| Compound | Space group | Case | Method | Result | experiment |
|---|---|---|---|---|---|
| O6 Sb1 Sc1 Sr2 | I4/m, no. 87 | - | DFT (r2SCAN) | unit-cell parameter a 5.662 Å; lattice parameter c 8.126 Å; mass per unit volume 5.583 g/cm^3; mean nearest-neighbour distance 2.118 Å | O6 Sb1 Sc1 Sr2 (tetragonal): density 5.49 g/cm³ |
| lithium niobite (LiNbO$_{2}$) | - | (11$\bar{2}$0) biaxial strain, ε = +1.6% | DFT (r2SCAN) | unit-cell parameter a 2.934 Å; lattice parameter c 10.58 Å; mass per unit volume 5.612 g/cm^3; mean nearest-neighbour distance 2.128 Å; shortest Nb nearest-neighbour distance 2.138 Å; longest Nb–X distance (X = first-shell neighbor) 2.158 Å | unstrained LiNbO2 (P63/mmc): a = 2.9, c = 10.46 Å (experimental value quoted from earlier work) |
| Co8 Lu3 Yb1 | P$\bar{4}$m2, no. 115 | - | DFT (PBEsol) | unit-cell parameter a 4.929 Å; lattice parameter c 6.953 Å; mean bond length at the Lu site for 16-fold coordination 2.919 Å | - |
| rhombohedral antimony tritelluride | - | ε_[1$\bar{1}$00] = +1.6%, uniaxial | r²SCAN+D3(BJ) | unit-cell parameter a 4.328 Å; lattice parameter c 30.73 Å; mass per unit volume 6.322 g/cm^3; mean nearest-neighbour distance 3.033 Å; shortest Te nearest-neighbour distance 2.999 Å; longest Te–X distance (X = first-shell neighbor) 3.171 Å | unstrained Sb2Te3 (R-3m): density 6.44 g/cm³ (298 K); unstrained Sb2Te3 (tellurantimony, R-3m): a = 4.258, c = 30.516 Å |